Simulation summary

Task: estimate the HSE06 hybrid DFT result for a neutral Mg vacancy in Mg4AlNbO8 [F-43m] (periodic cell with 56 atoms).
Answer: calculated largest gap near EF 3.922 eV, calculated energy gap between occupied and unoccupied states 0.621 eV, total spin magnetic moment of the cell 2 μ_B and maximum site-projected spin moment 0.495 μ_B

Q: What does vdW-DF3-opt2 give for Ge6SSe3Te2 [P3m1]?
A: The calculated largest gap near EF is 0.434 eV and the calculated energy gap between occupied and unoccupied states is 0.434 eV.

Task: estimate the HSE06 hybrid DFT result for LaHfSbO6 (11-20) [P312] (thickness t = 8.1 Å).
Answer: surface energy γ 1.3 J m-2

Task: estimate the PET-OMAD-S (machine-learned potential) result for CdAl4SbAs2PSe [Pm].
Answer: formation enthalpy -0.4 eV per atom

Q: What does PET-OMat-S (machine-learned potential) give for Hf incorporated on the Y sublattice in double perovskite Ba2YOsO6 (1 in every 4 substituted) (remark: not the ground state)?
A: The substitution energy is -0.3 eV.

Q: What does r2SCAN meta-GGA give for Cs2Te3 (1 1 0) [Cmc21] (thickness t = 6.9 Å)?
A: The ionisation energy is 4.1 eV.

Q: What does r2SCAN meta-GGA give for Ga incorporated on the Zn sublattice in Pd9CuZn2 [P4/mmm] (1 in every 8 substituted)?
A: The lattice parameter a is 3.878 Å, the c is 11.49 Å, the mean dopant–neighbour distance over the 12 closest atoms is 2.731 Å and the relative change in volume per atom is 0.073 %.

Q: What does HISS give for Tl2PdClBr3 [Amm2]?
A: The calculated electronic band gap is 2.5 eV.

Task: estimate the r2SCAN meta-GGA result for Ba2VO4 [I4/mmm].
Answer: magnetic moment 0.1 μB per atom

Task: estimate the HSEsol result for a neutral In vacancy (next to 3 Ga, 2 In and 7 Mg) in Mg4In3Ga2 [C2/m] (periodic cell with 36 atoms).
Answer: density of electronic states g(E) within roughly 0.4 eV on either side of the Fermi level 0.343 states/eV per atom

Q: What does SCAN+rVV10 give for NiAs-type BaO (11-20) (thickness t = 3.7 Å) (remark: doubtful: it includes the strain energy of another functional's geometry)?
A: The surface energy γ is 0.5 J m-2.

Q: What does r2SCAN meta-GGA give for a neutral Ge vacancy (site 1 of 2) in SnGe3Se8 [C2] (periodic cell with 36 atoms)?
A: The calculated largest gap near EF is 0.968 eV and the calculated energy gap between occupied and unoccupied states is 0.968 eV.

Q: What does mBJ give for Sb incorporated on the S sublattice (site 2 of 2) in Sn2S3Se [C2] (1 in every 18 substituted)?
A: The total spin magnetic moment of the cell is 1 μ_B and the maximum site-projected spin moment is 0.364 μ_B.

Q: What does PET-MAD-S 1.6 (machine-learned potential) give for TaNbWMo [F-43m]?
A: The lowest Γ-point phonon frequency excluding acoustic modes (imaginary reported as negative) is 143.8 1/cm.

Q: What does DFT (PBEsol) give for a neutral Mn vacancy in stannite CuMn2InSe4 (periodic cell with 32 atoms)?
A: The calculated largest gap near EF is 0.365 eV and the calculated energy gap between occupied and unoccupied states is 0.000 eV.

Task: estimate the PBEsol+D3(BJ) result for In3AlSb2As2 [Amm2].
Answer: calculated electronic band gap 0.0 eV

Q: What does r2SCAN meta-GGA give for a neutral La self-interstitial in La10Sn4O3 [I4/mmm] (periodic cell with 34 atoms)?
A: The displacement d_max of the most displaced host atom is 0.270 Å.

Q: What does HISS+SOC give for a 2D form of β-CuI [P-3m1] (1L)?
A: The calculated direct band gap is 3.548 eV and the directionally averaged hole effective mass (harmonic mean) is 0.394 mₑ.
As measured, bulk CuI (F-43m) has a band gap of 3.0 eV.

Task: estimate the HSE06 hybrid DFT result for the (010) surface of Sc3Ag2Ga4 [C2/m] (8.8 Å film).
Answer: calculated electronic band gap 0.0 eV

Task: estimate the DFT (PBEsol) result for Cs3F2Cl [P-3m1] (remark: doubtful).
Answer: directionally averaged hole effective mass (harmonic mean) 3.795 mₑ

Q: What does HSE06 hybrid DFT give for neutral Ag on the Te site (site 1 of 2) in La5AgTe8 [I-4] (periodic cell with 28 atoms)?
A: The calculated largest gap near EF is 1.040 eV and the calculated energy gap between occupied and unoccupied states is 0.000 eV.

Q: What does DFT-LDA give for zinc blende BeO?
A: The calculated electronic band gap is 6.8 eV.
In experiments on BeO (wurtzite, P63mc), the band gap is 10.6 eV.

Task: estimate the HISS result for neutral Mg on the Al site (4-fold site) in BaMgAl2Si [Imm2] (periodic cell with 25 atoms).
Answer: density of electronic states g(E) within roughly 0.4 eV on either side of the Fermi level 0.209 states/eV per atom

Task: estimate the DFT (PBEsol) result for Si substituting for Ge in Zr5Ge3 [P63/mcm] (1 in 12).
Answer: density of electronic states g(E) within roughly 0.4 eV on either side of the Fermi level 0.537 states/eV per atom

Q: What does SCAN+rVV10 give for Sn incorporated on the Sb sublattice in BaLaSb [I4/mmm] (1 in every 10 substituted) (remark: doubtful: it includes the strain energy of another functional's geometry)?
A: The substitution energy is 0.7 eV.

Task: estimate the BEEF-vdW result for Li substituting for Cu in Ti2FePt2CuAl2 [P-4m2] (1 in 4).
Answer: density of electronic states g(E) within roughly 0.4 eV on either side of the Fermi level 0.513 states/eV per atom, spin polarisation in the vicinity of the Fermi level 18.38 %, total spin magnetic moment of the cell 5.974 μ_B and maximum site-projected spin moment 1.632 μ_B

Q: What does r2SCAN meta-GGA give for Mg4Pt2InAl [P-6m2]?
A: The atomic volume is 19 Å³/atom.

Q: What does DFT (PBEsol) give for CrB2 (11-20) [R-3m] (thickness t = 7.2 Å)?
A: The density of electronic states g(E) within roughly 0.2 eV on either side of the Fermi level is 0.458 states/eV per atom, the spin polarisation in the vicinity of the Fermi level is 26.55 % and the maximum site-projected spin moment is 0.985 μ_B.

Q: What does DFT-LDA give for Zn incorporated on the Al sublattice in AuAl [Pnma] (Zn doping level: 12.5%)?
A: The density of electronic states g(E) within roughly 0.4 eV on either side of the Fermi level is 0.233 states/eV per atom.

Q: What does PBEsol+DMFT give for FeAlSi [I4mm]?
A: The maximum long-time d-shell magnetic moment in the paramagnetic phase is 0.606 μ_B and the largest instantaneous d-shell moment m_inst is 1.688 μ_B.

Q: What does TASK give for MgHgS2 (1 0 0) [Pna21] (thickness t = 10.6 Å)?
A: The ionisation energy is 6.3 eV.

Q: What does r2SCAN meta-GGA give for Y3CuAl3Ge2 (10-10) [P-62m] (thickness t = 12.0 Å) (remark: doubtful: it includes the strain energy of another functional's geometry)?
A: The surface energy γ is 1.2 J m-2.